Within HSE06, a (010) slab of strontium palladium oxide (Sr2PdO3) (space group Immm, no. 71) (6.0 Å thick) is found to have an electron affinity of 3.50 eV.
Cu2GeSe3(010) surface (space group Cc, no. 9) (17.9 Å thick) was studied in r²SCAN, where its electron affinity equals 4.65 eV.
Within HSE06, an atomically thin sheet of TiZrP2Cl2 (space group Pm, no. 6) (1L) (remark: doubtful) is found to have an electron affinity of 4.49 eV.
In experiments on HfO2 (phase not stated), the electron affinity is 2.5 eV. Within PBE+D3(BJ), a sheet of HfO2 (space group P-3m1) (2 layers) is found to have an electron affinity of 3.11 eV.
In experiments on CaSe (Fm-3m), the electron affinity is 2.32 eV (temperature dependence of conductivity and thermionic emission). NaCl-type CaSe(001) surface (11.8 Å thick) was studied in LDA, where its electron affinity equals 2.98 eV.
When SnO2 (P42/mnm) is measured, the electron affinity is 4.8 eV. rutile SnO2(001) surface (space group P42/mnm, no. 136) (8.1 Å thick) was studied in r²SCAN, where its electron affinity equals 5.89 eV.
As measured, PbS (Fm-3m) has an electron affinity of 4.6 eV (300 K). Within PW91, the (110) surface of galena (PbS) (space group Fm-3m) (12.5 Å film) is found to have an electron affinity of 3.50 eV.
diamond cubic Si(110) surface (9.6 Å thick hydrogen-passivated film) was studied in PBEsol, where its electron affinity equals 3.74 eV.
An atomically thin sheet of ordered GaSe0.75S0.25 (space group Cm, no. 8) (1L) was studied in rVV10 (remark: doubtful), where its electron affinity equals 4.24 eV.
B2NP(11-20) surface (space group P3m1, no. 156) (7.2 Å thick) was studied in HSE06@PBE, where its electron affinity equals 3.40 eV.
A (010)-oriented film of Si2N2O (≈8 Å thick, N → As substitution at the outermost N sites) was studied in r2SCAN+D3(BJ), where its electron affinity equals 3.89 eV.
The (11-20) surface of Al4PAs2Sb (space group P3m1) (4.1 Å film) was studied in r²SCAN, where its electron affinity equals 3.66 eV.
Experiment gives KCl (Fm-3m) an electron affinity of 0.4 eV. Within PBE+D3(BJ), the (001) surface of rock-salt KCl (space group Fm-3m) (15.6 Å film) is found to have an electron affinity of 1.15 eV.
Substitutional silicon on the bismuth site in a sheet of bismuth telluride (Bi2Te3) (Si doping level: 7.14%) was studied in PBEsol, where its electron affinity equals 4.89 eV.
The (001) surface of KNaTe (space group Pnma) (18.7 Å film) was studied in HSE06@PBE, where its electron affinity equals 1.56 eV.
Measurements on WS2 (R3m) find an electron affinity of 3.62 eV (film, 1 layer, inverse photoemission with UPS). An atomically thin sheet of 2H-WS2 (space group P63/mmc, no. 194) (2-layer) was studied in rev-vdW-DF2, where its electron affinity equals 4.16 eV.
Within PBE, the (010) surface of Sn2STe (space group Cm) (4.3 Å film) is found to have an electron affinity of 3.61 eV.
Within r²SCAN, an atomically thin sheet of hafnium zirconium tin sulfide (HfZrSnS6) is found to have an electron affinity of 5.89 eV.
Within PBEsol, a (010) slab of sodium cadmium chloride (Na2CdCl4) (space group Pbam, no. 55) (17.7 Å thick) is found to have an electron affinity of 3.36 eV.
Experiment gives GeSe (Pnma) an electron affinity of 4.27 eV (ionisation energy less the band gap). An atomically thin sheet of α-GeSe (3-layer) was studied in HSE06, where its electron affinity equals 3.43 eV.
Within r²SCAN, a (100) slab of indium chloride (InCl) (space group Cmcm, no. 63) (4.3 Å thick) is found to have an electron affinity of 2.87 eV.
Within PBEsol, CuLaOSe(100) surface (space group P4/nmm, no. 129) (8.0 Å thick) is found to have an electron affinity of 2.27 eV.
BiLiSeTe(100) surface (space group Pmn21, no. 31) (8.9 Å thick) was studied in PBEsol, where its electron affinity equals 4.26 eV.
The (11-20) surface of Al2AsSb (space group R3m) (12.6 Å film) was studied in PBE, where its electron affinity equals 4.27 eV.